First-principles data

r2SCAN, for the best-conducting or the mean polarisation gives TiRuO4 (titanium ruthenium oxide) in #65 a ħω at interband Im ε = 1 (best-conducting or mean polarization) of 0.41 eV.

r2SCANh gives ferroelectric lithium niobate (remark: without LO-TO splitting) a highest-frequency Γ mode without LO–TO splitting of 907 cm^-1. In the lab, LiNbO3 (R-3) shows a highest zone-centre phonon of 738 cm⁻¹ (powder, Raman scattering).